Computed values

Task: estimate the r2SCAN result for the lead cadmium telluride PbCdTe₂ (P3m1) (remark: doubtful).
Answer: harmonic mean of the directional hole effective masses 0.485 m_0

Task: estimate the HSE06 result for the barium tin lead oxide Ba₂SnPbO₆ (Fm3̄m) (-1% biaxial strain parallel to (001)).
Answer: calculated direct gap Eg,dir 0.497 eV

Q: What does revPBE give for GaY3N4 (P-43m)?
A: The calculated direct gap Eg,dir is 0.480 eV.

Task: estimate the PBEsol result for the tin cadmium sulfide SnCdS₂ (R3̄m) (with the lattice vectors of SnGeS₂).
Answer: average nearest-neighbour interatomic distance 2.739 Å and average distance from the Cd site to its 6 nearest neighbors 2.706 Å

Q: What does r2SCAN give for Cu3Au-type Pt₃Zn (remark: doubtful: it includes the strain energy of another functional's geometry)?
A: The ΔHf is -0.4 eV atom⁻¹.

Task: estimate the PBE result for EuSiSb₂ (P3m1) (remark: doubtful).
Answer: density of states N(E) averaged over approximately EF ± 0.2 eV 0.827 states/eV per atom and spin polarization near EF 29.29 %

Q: What does MACE-MPA-0 (machine-learned potential) give for the barium calcium tin oxide BaCaSn₂O₆ (P4/mmm)?
A: The bulk elastic modulus is 142 GPa.

Q: What does PBE give for a sheet of Mn2PSbS6 (remark: doubtful: the gap is so narrow that the bands may be crossed or inverted)?
A: The calculated E_gap is 0.1 eV.

Q: What does HSE06 give for silicon carbide (P3m1)?
A: The calculated E_gap is 2.7 eV.
Experimentally, SiC (3C) has a band gap of 2.3 eV (indirect; same value listed for 0 K and room temperature).

Task: estimate the PBE result for CdIn2GeO6 (P-6m2) (at 16 GPa).
Answer: (V − V0)/V0 -10.72 %

Task: estimate the LDA result for ordered In₀.₅Al₀.₅Bi (R3̄m).
Answer: wavenumber of the lowest-lying optical phonon at the Brillouin zone centre (negative if imaginary) 57.52 cm-1

Task: estimate the rigid-ion Morse (force field) result for the strontium aluminum zirconium oxide SrAl₂ZrO₆ (Imm2) (under an applied pressure of 6 GPa).
Answer: volume 10 Å3/atom

Q: What does vdW-DF-cx give for alpha-lead(II) oxide (+2.25% biaxial strain parallel to (001))?
A: The calculated E_gap is 1.4 eV.
Experimentally, unstrained PbO (P4/nmm) has a band gap of 1.94 eV (300 K, optical absorption).

Task: estimate the LDA result for TiTa₃Co₈ intermetallic (P3m1) (-1.5% [0001] uniaxial strain).
Answer: calculated E_gap 0.0 eV

Task: estimate the PBE result for the copper scandium aluminum oxide Cu₂ScAlO₄ (C2/m) (+1% [010] uniaxial strain) (remark: doubtful).
Answer: harmonic mean of the directional hole effective masses 5.896 m_0

Task: estimate the PBE result for a sheet of Bi₃SbTe₆.
Answer: IP 5.3 eV

Q: What does EAM (force field) give for Fe3Pd (C2/m) (remark: without LO-TO splitting)?
A: The highest Γ-point phonon frequency is 255 cm-1.

Task: estimate the r2SCAN+D3(BJ) result for montroydite (mercuric oxide).
Answer: calculated E_gap 1.4 eV
When it is measured, the band gap is 1.9 eV (montroydite).

Q: What does PBEsol give for Sr₄As₂O (I4/mmm) (+3% [110] uniaxial strain)?
A: The lattice parameter a is 4.870 Å, the cell length c is 16.12 Å, the calculated density is 4.490 g/cm3, the average nearest-neighbour interatomic distance is 2.722 Å, the d_min(Sr–first shell) is 2.435 Å and the longest Sr bond length in the first coordination shell is 3.088 Å.
In the lab, unstrained Sr4As2O (I4/mmm) shows a = 4.831 Å.

Q: What does r2SCANh give for the cerium cadmium tin oxide Ce₂CdSnO₆ (R3)?
A: The calculated direct gap Eg,dir is 1.496 eV.

Q: What does LDA give for Ti₄Co₇Ge₃Si₃ (R3m) (-3% biaxial strain parallel to (0001)) (remark: doubtful: the average over energy may be far from the value at the Fermi level itself, and can even change the other way)?
A: The density of states N(E) averaged over approximately EF ± 0.4 eV is 0.722 states/eV per atom.

Task: estimate the r2SCAN result for a sheet of GeSc₂Se₂Te₂ (remark: doubtful).
Answer: work function 5.2 eV

Q: What does r2SCAN give for a sheet of Sb₂SeTe₂ (uniaxial strain εxx = -1.5%, x ∥ shortest lattice vector)?
A: The harmonic mean of the directional hole effective masses is 0.269 m_0, the strain energy Es is 1.361 meV per atom and the uniaxial stress as force per unit width (positive for tension) is -0.950 N/m.

Q: What does PBE give for ordered PbS₀.₄Se₀.₆ (R3̄m) (remark: doubtful)?
A: The harmonic mean of the directional hole effective masses is 0.139 m_0.